| Compound | Space group | System | Functional | Compression modulus [GPa] | experimental value |
|---|---|---|---|---|---|
| Cs₂ZrF₆ (cesium hexafluorozirconate) | Fm3̄m, no. 225 | - | r²SCAN | 15 | - |
| Dy₄Au₉In₃ | Pm3̄m, no. 221 | non-spin-polarized | GGA-PBE | 96 | - |
| MnRhPtZn | F4̄3m, no. 216 | - | r²SCAN | 187 | - |
| Be₂AlB₂ | P6₃/mmc, no. 194 | - | r²SCAN | 155 | - |
| NaB3O5 | P21 | - | r2SCAN+rVV10 | 81 | - |
| ZrTaOsIr | Cmcm, no. 63 | - | GGA-PBE | 222 | - |
| RbGdS2 | R-3m | - | r²SCAN | 45 | - |
| CsC₂N₃ (cesium dicyanamide) | R3, no. 146 | non-spin-polarized | r²SCAN | 51 | - |
| Tm₂Ag₅In | R3̄m, no. 166 | non-spin-polarized | GGA-PBE | 80 | - |
| VReO₆ | P1, no. 1 | - | r2SCAN+rVV10 | 62 | - |
| scheelite hafnium germanate | - | - | GGA-PBE | 210 | bulk modulus = 242 GPa (high-pressure angle-dispersive powder X-ray diffraction) |
| AgIn₂AsTe₂ | I4̄m2, no. 119 | - | r2SCAN+rVV10 | 49 | - |
| YCo | Pm-3m | - | r²SCAN | 73 | - |
| LaMnN2 | Pmmn | - | r²SCAN | 164 | - |
| La₂AcS₄ | I4̄2d, no. 122 | - | r²SCAN | 71 | - |
| HfNi₄Au | F4̄3m, no. 216 | - | r²SCAN | 211 | - |
| CsCr₂F₇ | Cmcm, no. 63 | - | r2SCAN+rVV10 | 44 | - |
| GdRu₂AlC | Cmcm, no. 63 | - | r²SCAN | 160 | - |
| MgB₄ (magnesium tetraboride) | Pnma, no. 62 | - | GGA-PBE | 159 | - |
| Rb₂Li₄O₃ | C2/m, no. 12 | - | r2SCAN+rVV10 | 30 | - |
| B₉O₁₃Cl | C2, no. 5 | - | r2SCAN+rVV10 | 42 | - |
| BaPbV₂O₆ | Pmm2, no. 25 | - | r2SCAN+U | 64 | - |
| SrNi₂Ge | P6₃/mmc, no. 194 | - | r²SCAN | 81 | - |
| L12 Ni₃Ga | - | - | r²SCAN | 203 | - |
| V3Fe | Pm-3n | no spin | r²SCAN | 232 | - |
| Sr2Pd3Hg | R-3m | - | r²SCAN | 79 | - |
| Mg₃CuAu₂Al₃ | P6̄2m, no. 189 | - | r²SCAN | 73 | - |
| Na₂Pb(CO₃)₂ | R3̄, no. 148 | - | r²SCAN | 55 | - |
| K₄Hg₂I₃Br₅ | P1, no. 1 | - | r2SCAN+rVV10 | 12 | - |
| Ni₂MnAl | I4/mmm, no. 139 | - | r²SCAN | 164 | - |
| MgPd2Cd | P4/mmm | - | r²SCAN | 116 | - |
| LaAu₂ | P6̄2m, no. 189 | non-spin-polarized | r²SCAN | 88 | - |